Task: estimate the rVV10 result for SnBr2I2 (C2/c) (at 3 GPa).
Answer: min. optical phonon freq. at Γ (imag. as negative) 29.55 cm⁻¹

Task: estimate the PBEsol result for MgCuPdZn (F-43m).
Answer: K_0 117 GPa

Task: estimate the LDA result for ScNi4Cu (F-43m).
Answer: electronic density of states near the Fermi level (within about 0.2 eV) 0.993 states/eV per atom

Q: What does PBEsol give for Y6WO12 (R-3) (+3% biaxial strain in the (11-20) plane)?
A: The cell volume per atom is 13.7 Å³/atom.
When unstrained Y6WO12 (R-3) is measured, the volume is 13.48 Å³/atom (diffraction).

Q: What does rSCAN give for ordered Mg0.5Cd0.5Te (P4/mmm)?
A: The cell volume per atom is 27.4 Å³/atom.

Task: estimate the r2SCAN+D3(BJ) result for Ga2Ge2O7 (C2/m).
Answer: m_h* (harmonic average over directions) 1.844 m_e

Task: estimate the r2SCAN result for ZnV2N4 (Fd-3m).
Answer: min. optical phonon freq. at Γ (imag. as negative) -401.8 cm⁻¹

Task: estimate the PBEsol result for TiCo5 (Cmmm).
Answer: net magnetization 0.88 μB per atom